At the r2SCAN+SOC level, RhPt2 [I4_1/amd] (remark: doubtful: it includes the strain energy of another functional's geometry) shows a formation energy of 0.0 eV/atom.

According to MACE-MPA-0 (machine-learned potential), Sr2Cu3O5 [Cmmm] has a formation energy of -1.6 eV/atom.

According to vdW-DF3-opt1, Rh4Pd [Immm] (remark: doubtful: it includes the strain energy of another functional's geometry) has a formation energy of 0.0 eV/atom.

According to DFT-PBEsol, La3ScO6 [R-3] has a formation energy of -3.5 eV/atom.

At the DFT-PBEsol level, Ge3Si2C [I-4m2] shows a formation energy of 0.4 eV/atom.

At the PET-OMAD-S (machine-learned potential) level, TiMoSe2Te2 [C2/m] (remark: doubtful: it includes the strain energy of another functional's geometry) shows a formation energy of -0.6 eV/atom.

According to PET-OMat-S (machine-learned potential), KTl2Br3 [Immm] has a formation energy of -1.3 eV/atom.

At the hybrid DFT (HSE06) level, MgZnHfO4 [Cm] shows a formation energy of -2.8 eV/atom.

At the TM level, Au3SnBiSb [Cmcm] (remark: doubtful: it includes the strain energy of another functional's geometry) shows a formation energy of 0.0 eV/atom.

At the SOGGA level, Sr4SbAsBr2 [I-4m2] shows a formation energy of -1.5 eV/atom.

At the DFT-PBEsol level, Mg2Pt [I4/mcm] shows a formation energy of -0.7 eV/atom. In experiments on Mg2Pt (I4/mcm), the formation enthalpy is -196 kJ/mol, or -0.676 eV per atom (at 298 K, by solution calorimetry).

According to MS1, Zn2GeSiAs4 [I-4] has a formation energy of -0.2 eV/atom.